Calculated properties

EuNiGe2 (Cmcm) by DFT (r2SCAN) → formation energy from the elements -0.66 eV/atom
δ-AuSn by DFT (r2SCAN) → formation energy from the elements -0.13 eV/atom [measured: formation enthalpy -31 kJ/mol (nickel arsenide structure)]
Zr12P13Se11 (Pmm2) by r2SCAN+rVV10 → formation energy from the elements -1.30 eV/atom
indium oxyiodide (Pmmn) by HSE06+D3 → formation energy from the elements -1.17 eV/atom
Rb10Cd2O7 (P-1) by DFT (r2SCAN) → formation energy from the elements -1.16 eV/atom
lithium molybdate (Fd-3m) by DFT (r2SCAN) → formation energy from the elements -2.31 eV/atom [measured: Li2MoO4 (R-3): formation enthalpy -1520 kJ/mol (298.15 K, National Bureau of Standards evaluation of thermochemical measurements)]
Pd3PbH (Pm-3m) by r2SCAN+rVV10 → formation energy from the elements -0.25 eV/atom
Dy2GeI2 (R-3m) by optB86b-vdW → formation energy from the elements -1.26 eV/atom
Y2Ni2O7 (Fd-3m) by DFT (r2SCAN) → formation energy from the elements -2.28 eV/atom
tantalum(V) nitride (C2/m) by DFT (r2SCAN) → formation energy from the elements -1.19 eV/atom [measured: Ta3N5 (Cmcm): formation enthalpy -849.8 kJ/mol (powder, high-temperature oxide melt drop solution calorimetry)]
RbSiHS (P21/m) by DFT (r2SCAN) → formation energy from the elements -0.75 eV/atom
ZnBe2O3 (Cmc21) by DFT (r2SCAN) → formation energy from the elements -2.47 eV/atom
HfP2 (Pnma) by DFT (r2SCAN) → formation energy from the elements -1.01 eV/atom
RbLaSe2 (R-3m) by DFT (r2SCAN) → formation energy from the elements -2.10 eV/atom
YPd2Si (Pnma) by DFT (r2SCAN) → formation energy from the elements -1.00 eV/atom
Li3P3O3N4 (P-6) by DFT (r2SCAN) → formation energy from the elements -1.49 eV/atom
Li3Ba4RhP2 (R3m) by DFT (r2SCAN) → formation energy from the elements -0.69 eV/atom
BaLa2Cu6 (P6/mmm) by DFT (r2SCAN) → formation energy from the elements -0.12 eV/atom
strontium pyrophosphate (C2/c) by r2SCAN+rVV10 → formation energy from the elements -3.06 eV/atom
SrNb2O3(PO4)2 (R-3c) by DFT (r2SCAN) → formation energy from the elements -2.84 eV/atom
Ag2CrO2 (P-3m1) by DFT (r2SCAN) → formation energy from the elements -1.33 eV/atom
BaPt3 (R-3m) by DFT (r2SCAN) → formation energy from the elements -0.71 eV/atom
perovskite potassium magnesium fluoride (Pm-3m) by DFT (r2SCAN) → formation energy from the elements -3.60 eV/atom
Dy3IrPt2Sn3 (P-62m) by DFT (r2SCAN) → formation energy from the elements -1.14 eV/atom
Ca3Si4 (C2/c) by DFT (r2SCAN) → formation energy from the elements -0.51 eV/atom [measured: Ca3Si4 (P63/m): formation enthalpy -284.2 kJ/mol (powder, 298 K, Knudsen effusion mass spectrometry and microbalance)]
yttrium fluoride (P63/m) by DFT (r2SCAN) → formation energy from the elements -4.47 eV/atom [measured: YF3 (Pnma): formation enthalpy -1718.8 kJ/mol, or -4.4535 eV/atom (298 K)]
ErNi2Sn (P63/mmc) by DFT (r2SCAN) → formation energy from the elements -0.54 eV/atom
magnesium orthotellurate (R-3) by DFT (r2SCAN) → formation energy from the elements -2.34 eV/atom
Mg3Zn4Ge4TeO18 (P3) by DFT (PBEsol) → formation energy from the elements -1.82 eV/atom
perovskite barium stannate by DFT (r2SCAN) → formation energy from the elements -2.46 eV/atom
ordered K0.5Li0.5BiO3 (R3) by HSE06+D3 → formation energy from the elements -1.18 eV/atom
TaPt (Cmcm) by DFT (PBE) → formation energy from the elements -0.56 eV/atom